DFT results

- Ge2BiSbTe5 in Cm, no. 8: PET-MAD-S 1.6 (machine-learned potential) cell volume per atom 33 Å³ per atom
- RbLi2Bi in R3m: PET-OMat-S (machine-learned potential) cell volume per atom 35 Å³ per atom
- CrIrSe in Cmcm, no. 63: HSE06+D3(BJ) cell volume per atom 16 Å³ per atom
- Ca2Cd2ZnTe5 in R3m, no. 160: DFT (r2SCAN) cell volume per atom 37 Å³ per atom
- Ti6ZnAs2 in P-62m: mBEEF cell volume per atom 16 Å³ per atom
- NbPt in Amm2, no. 38: DFT (PBEsol) cell volume per atom 16 Å³ per atom
- AlNbO4 in F-43m, no. 216, at 6 GPa: PET-OMAD-S+D3(BJ) (machine-learned potential) cell volume per atom 22 Å³ per atom
- H3F2 in P1, at 4.5 GPa: PET-OMAD-S+D3(BJ) (machine-learned potential) cell volume per atom 8 Å³ per atom
- Ta2V3 in Fmmm: hybrid DFT (HSE06) cell volume per atom 15 Å³ per atom
- Li4CaSb2 in R-3m, no. 166: DFT (r2SCAN) cell volume per atom 22 Å³ per atom
- Ta3Mo in P4/nmm, no. 129: DFT (PBEsol) cell volume per atom 17 Å³ per atom
- NbRh2Cu in P4/mmm, no. 123: r2SCAN+SOC cell volume per atom 14 Å³ per atom
- ZrTiAg in I4mm, no. 107: MS-B86bl cell volume per atom 19 Å³ per atom
- LaRuGe in P4/nmm: DFT (r2SCAN) cell volume per atom 22 Å³ per atom
- CdZnSi2SbP3 in P1, no. 1: DFT (r2SCAN) cell volume per atom 22 Å³ per atom
- wurtzite CdSe in P63mc, -1% biaxial strain in the (10-10) plane: PET-OMat-S (machine-learned potential) cell volume per atom 30 Å³ per atom [observed: unstrained CdSe (P63mc): volume = 28.05 Å³/atom (diffraction)]